| formula | symmetry | system | observed | method | remark | result |
|---|---|---|---|---|---|---|
| cubic aluminum indium phosphide AlIn<sub>3</sub>P<sub>4</sub> | P-43m, #215 | - | - | DFT-PBE | - | min. optical phonon freq. at Γ (imag. as negative) 66.37 cm⁻¹ |
| rhombohedral scandium indium nitride Sc<sub>4</sub>InN<sub>5</sub> | R-3m, #166 | +0.75% isotropic strain within the (10-10) plane | - | DFT-PBE | - | cell volume per atom 12 Å3/atom |
| tetragonal manganese cobalt nickel fluoride MnCoNiF<sub>6</sub> | P4<sub>2</sub>nm, #102 | - | - | PBE+U | - | lattice parameter a 4.814 angstrom; lattice parameter c 9.625 angstrom |
| α-GeSe | Pnma | - | band gap = 1.2 eV (optical) | hybrid DFT (HSE06) | - | calculated E<sub>g</sub> 1.4 eV |
| GaTe (gallium monotelluride) | - | 2D slab, +1.5% in-plane biaxial strain | - | DFT-PBE | - | min. optical phonon freq. at Γ (imag. as negative) 43.22 cm⁻¹ |
| Ag4InGe | P-6m2 | - | - | PET-OMat-S (machine-learned potential) | - | formation enthalpy 0.1 eV atom⁻¹ |
| hexagonal barium zirconium selenide | P6<sub>3</sub>/mmc, #194 | - | - | DFT-PBE | without LO-TO splitting | highest optical phonon frequency at Γ 287 cm⁻¹ |
| orthorhombic calcium zinc oxide Ca<sub>2</sub>Zn<sub>3</sub>O<sub>5</sub> | Immm, #71 | at a pressure of 4 GPa | - | optB88-vdW | - | calculated direct gap E<sub>g</sub>,dir 1.530 eV |
| GeSc<sub>2</sub>SeTe<sub>3</sub> | - | 2D slab, -0.5% in-plane biaxial strain | - | rev-vdW-DF2 | - | strain energy 0.446 meV per atom; mean in-plane 2D stress (positive = tensile) -0.629 N/m |
| cubic TaMnRuAl intermetallic | F-43m, #216 | - | - | DFT (LDA) | - | cell volume per atom 13 Å3/atom |
| Ru5Ir | P-6m2 | +2.4% uniaxial strain along [1-100] | - | DFT (r2SCAN) | doubtful: the k-mesh, or the interpolation on it, may be too coarse | density of states N(E) averaged over approximately E<sub>F</sub> ± 0.2 eV 0.778 states/eV per atom |
| tetragonal Al<sub>3</sub>PAs<sub>2</sub> | I-4m2, #119 | +2.4% uniaxial strain parallel to [001] | - | GFN1-xTB (tight binding) | - | strain energy 2.221 meV per atom; uniaxial normal stress (compression negative) 1.435 GPa |
| trigonal Al<sub>3</sub>As<sub>2</sub>Sb | P3m1, #156 | - | - | DFT (r2SCAN) | - | effective mass of electrons 0.33 m₀ |
| monoclinic Pt<sub>4</sub>SSe<sub>4</sub>Te<sub>3</sub> | Cm, #8 | ε<sub>biax</sub> = +3.6% in the (001) plane, all other strains zero | - | r²SCAN+D3(BJ) | - | strain energy 23.05 meV per atom; mean in-plane stress (negative in compression) 4.225 GPa |
| tetragonal RuNiCu<sub>3</sub> intermetallic | I4mm, #107 | - | - | PET-OMat-S (machine-learned potential) | without LO-TO splitting | highest optical phonon frequency at Γ 258 cm⁻¹ |
| monoclinic beryllium gallium oxide BeGa<sub>2</sub>O<sub>4</sub> | P2<sub>1</sub>/m, #11 | ε<sub>biax</sub> = +3.6% in the (001) plane, all other strains zero | - | GFN1-xTB (tight binding) | - | strain energy 23.00 meV per atom; mean in-plane stress (negative in compression) 8.053 GPa |
| trigonal scandium indium gallium oxide Sc<sub>2</sub>InGaO<sub>6</sub> | P-3m1, #164 | +3% uniaxial strain parallel to [11-20] | - | DFT-PBEsol | - | m<sub>h</sub>* (harmonic average over directions) 0.662 m₀ |
| hexagonal barium molybdenum sulfide BaMoS<sub>3</sub> | P6<sub>3</sub>/mmc, #194 | - | - | DFT (LDA) | - | magnetic moment 0.2 μ_B/atom |
| orthorhombic MnCu<sub>2</sub> intermetallic | Pnma, #62 | +1.5% uniaxial strain parallel to [100] | - | SevenNet-0 (machine-learned potential) | doubtful: it relaxed to a cell whose proportions differ from the given one's by over 8% | strain energy 0.742 meV per atom; uniaxial normal stress (compression negative) 1.228 GPa |
| HgSO4 | Pmn21 | - | volume = 12.65 Å³/atom (diffraction) | MACE-MPA-0 (machine-learned potential) | - | cell volume per atom 14 Å3/atom |
| CuGaW2O8 | P2 | -1.2% uniaxial strain along [001] | - | r²SCAN+D3(BJ) | - | cell volume per atom 11 Å3/atom |
| orthorhombic Ta<sub>2</sub>O<sub>5</sub> (ditantalum pentoxide) | Pmm2, #25 | at a pressure of 10 GPa | Ta2O5 (Pmmm) at ambient pressure: volume = 12.73 Å³/atom (diffraction) | DFT (LDA) | - | cell volume per atom 12 Å3/atom |
| TaNbN | Cm | +1.6% biaxial strain in the (001) plane, other dimensions held | - | MACE-MPA-0 (machine-learned potential) | - | strain energy 12.80 meV per atom; mean in-plane stress (negative in compression) 9.021 GPa |
| Mo2C | Pbcn | - | - | DFT (LDA) | - | maximum distance from C to its first-shell neighbors 2.100 angstrom |
| monoclinic HfSSe | Pm, #6 | -1% isotropic strain within the (001) plane | - | PBE+D3(BJ) | - | lattice parameter a 6.262 angstrom; length of lattice vector b 3.622 angstrom; lattice parameter c 11.93 angstrom; density 7.107 g/cm³; ⟨d<sub>NN</sub>⟩ 2.569 angstrom; shortest bond length from Se to its first coordination sphere 2.641 angstrom |
| orthorhombic Fe<sub>2</sub>CoNi intermetallic | Pmmm, #47 | +1% isotropic strain within the (100) plane | - | DFT-PBE | - | density of states N(E) averaged over approximately E<sub>F</sub> ± 0.2 eV 1.020 states/eV per atom; mean Fermi speed 2.963 10⁵ m/s; spin polarisation of the electronic states near the Fermi level -47.66 %; maximum site-projected spin moment 2.555 μ_B |
| Ti<sub>2</sub>CSn MAX phase | P6<sub>3</sub>/mmc, #194 | - | - | DFT-PBE | - | cell volume per atom 15 Å3/atom |
| trigonal hafnium tin oxide HfSnO<sub>2</sub> | P321, #150 | - | - | DFT (LDA) | doubtful: it includes the strain energy of another functional's geometry | formation enthalpy -1.9 eV atom⁻¹ |
| HfSeTe | - | 2D slab | - | DFT (r2SCAN) | doubtful | electron work function 4.8 eV |
| chalcopyrite CuGaTe2 | I-42d | +1.6% biaxial strain in the (001) plane | - | DFT-PBE | - | strain energy 2.997 meV per atom; mean in-plane stress (negative in compression) 1.030 GPa |
| Li2GeTeO6 | R3 | +2% biaxial strain in the (0001) plane, other dimensions held | - | DFT-PBE | - | effective mass of electrons 0.57 m₀ |
| hexagonal GaN (gallium mononitride) | P6<sub>3</sub>/mmc, #194 | at a pressure of 2 GPa | GaN (wurtzite, P63mc) at ambient pressure: band gap = 3.4 eV (at Γ) | WC | - | calculated E<sub>g</sub> 1.3 eV |